Cs2Rb2NiO5 (P-1) / r2SCAN+U / formation energy -1.2 eV/atom
Na3ScO2(N3)2 (C2/m) / HSE06 / calculated band gap 4.8 eV
anhydrite (calcium sulphate) (Cmcm) / r2SCAN / calculated least direct gap 7.42 eV
VReB2 (I4_1md) / PBE / magnetic moment 0.0 μB/atom
Lu2NBr2 (P-3m1) / r2SCAN+rVV10 / formation energy -1.9 eV/atom
RbBOF2 (Pnma) / r2SCAN / volume 15 Å³/atom
NaTlTe2 (I-42d) / r2SCAN+rVV10 / shear modulus 4 GPa / Young's modulus 11 GPa
KGaH4 (potassium tetrahydrogallate) (Cmcm) / r2SCAN / volume 17 Å³/atom [observed: KGaH4 (Pnma): volume = 15.26 Å³/atom (diffraction)]
Lu12Co5Pd2 (Imm2) / r2SCAN / calculated band gap 0.0 eV
Sc5VC4F4 (Pm) / a learned potential, which relaxed it where DFT didn't / volume, as a learned potential alone relaxes it 11.95 Å³ per atom / formation energy, as a learned potential alone relaxes it -1.987 eV per atom / energy above rivals, as a learned potential alone relaxes it 85 meV per atom
NaSrP (P63/mmc) / PBEsol / volume 25 Å³/atom
FeHf(BO3)2 (P-1) / PBE / formation energy -2.4 eV/atom